Simulation summary

DFT (PBE) predicts that the calcium cerium iron oxide CaCeFe2O6 (R32) has a net moment of 0.54 μB/atom.
DFT (PBEsol) gives ZnCdGaAl3O8 (R3m) (+1.5% biaxial strain in the (0001) plane) a volume of 10.4 Å³/atom.
PET-OMat-S (machine-learned potential) gives HfSiC2 (R3m) a lowest optical phonon at the zone centre (negative if imaginary) of 128.0 cm⁻¹.
SevenNet-l3i5 (machine-learned potential) predicts that Ta4CN3 (Pm-3m) has a lowest optical phonon at the zone centre (negative if imaginary) of -66.16 cm⁻¹.
r2SCAN+D3(BJ) predicts that 2H-SnS2 (+1% strain applied along the [1-100] axis) has an energy relative to the unstrained cell of 0.859 meV/atom and a uniaxial stress, positive in tension of 1.232 GPa.
DFT (PBEsol) gives CuPt-type GaAs0.5Sb0.5 a density of states within about 0.2 eV of the Fermi level of 0.026 states/eV per atom.
LDA (VWN) gives SnPb2SeTe2 (P-3m1) (-1.2% strain applied along the [11-20] axis) a computed band gap of 0.19 eV.
r2SCAN meta-GGA gives AuAg9In2 (Cmmm) (+1.6% uniaxial strain along [100]) a volume of 18.1 Å³/atom.
DFT (PBEsol) predicts that a two-dimensional (2D) nanosheet of Al3TeSeS has an electron affinity of 3.72 eV.
LAK gives Ba2Zn3As2O2 (I4/mmm) ((100) plane strained biaxially by +3%) a computed smallest direct gap of 0.685 eV.
DFT (PBE) predicts that the aluminum nitride AlN has a bulk modulus of 189 GPa. As measured, it has a bulk modulus of 210 GPa (wurtzite, 300 K, adiabatic, derived from single-crystal stiffnesses).
DFT (PBE) gives ordered InAs0.75P0.25 (P-43m) (+0.75% strain applied along the [001] axis) a volume of 28.7 Å³/atom.
DFT-LDA predicts that the hafnium molybdenum nitride HfMoN2 (P-3m1) has a density of states within about 0.2 eV of the Fermi level of 0.285 states/eV per atom.
PW91 gives BaCu2PI (I4mm) (remark: doubtful: the gap is so narrow that the bands may be inverted) a mean electron mass of 0.31 m_e.
r2SCAN meta-GGA predicts that orthorhombic GeTe has a computed smallest direct gap of 0.263 eV.
HSE06@PBE gives ordered ZnGe0.5Si0.5N2 (P21) (under +6.75% shear between [001] and [010]) a computed band gap of 4.01 eV.
DFT (PBEsol) predicts that GeSn2N4 (P21/m) (+1% strain applied along the [001] axis) has a longest distance from N to its first shell of neighbours of 2.065 Å and a mean transverse strain of -0.339 %.
r2SCAN meta-GGA gives Cd4SSe2Te (P3m1) (+1% biaxial strain in the (0001) plane) a volume of 29.8 Å³/atom.
PET-OMat-S (machine-learned potential) predicts that La2Ag17 intermetallic (R-3m) (remark: without LO-TO splitting) has a top optical phonon of 198 cm-1.
MACE-MPA-0 (machine-learned potential) gives Pb2GaNbO6 (P4/mmm) (+0.5% biaxial strain in the (100) plane) an energy relative to the unstrained cell of 0.580 meV/atom and a mean in-plane stress, positive in tension of 1.393 GPa.
PBE+D3(BJ) predicts that HfGeTi2O8 (Pmm2) has a hole mass (harmonic mean over directions) of 2.355 m_e.
DFT (PBE) predicts that the cesium copper aluminum iodide Cs2CuAlI6 (Fm-3m) has a lowest optical phonon at the zone centre (negative if imaginary) of -54.00 cm⁻¹.
rev-vdW-DF2 predicts that GeBiSbTe4 (R3m) has an energy of formation of -0.15 eV/atom.
SevenNet-l3i5 (machine-learned potential) predicts that Y6PbSn intermetallic (P4/mmm) has an energy of formation of -0.35 eV/atom.
DFT (PBEsol) gives the calcium fluoride CaF2 (P4/mmm) a volume of 13.4 Å³/atom. Experimentally, CaF2 (Fm-3m) has a volume of 13.59 Å³/atom (diffraction).
DFT (PBE) predicts that Ti3Sn intermetallic (Pm-3m) has a density of 6.023 g/cm³, a mean distance to the nearest neighbour of 2.946 Å, a lattice constant a of 4.166 Å and a mean distance from the Ti site to its 12 nearest neighbours of 2.946 Å. When Ti3Sn (P63/mmc) is measured, the density is 6 g/cm³.
DFT (PBE) gives the lead hafnium titanium sulfide Pb3HfTi2S9 (Cmmm) (remark: doubtful: the gap is so narrow that the bands may be crossed or inverted) a computed band gap of 0.09 eV.
DFT (PBEsol) predicts that hexagonal WO3 (P6/mmm) (at 5 GPa) has a volume of 14.5 Å³/atom. Experimentally, WO3 (P6/mmm) at ambient pressure has a volume of 14.99 Å³/atom (diffraction).
LAK predicts that the titanium niobium carbide TiNbC2 (R-3m) has a density of states within about 0.2 eV of the Fermi level of 0.295 states/eV per atom and a mean Fermi velocity of 6.691 10⁵ m/s.
DFT (PBEsol) gives a two-dimensional (2D) nanosheet of CdTeMoO6 (uniaxial strain εyy = +1.5%, y in-plane and ⊥ shortest lattice vector) an energy relative to the unstrained cell of 0.178 meV/atom and a uniaxial stress, positive in tension of 0.518 N/m.
SCAN predicts that the nickel tungsten oxide NiWO4 (P2/c) (ferromagnetic order) has a largest spin moment on one atom of 1.674 μB. In the lab, NiWO4 (P2/c) shows an ordered moment of 2.25 μB (for Ni, by neutron diffraction, on a single crystal).
MACE-MPA-0 (machine-learned potential) gives BaGa2Al2 (Imm2) a volume of 23.4 Å³/atom.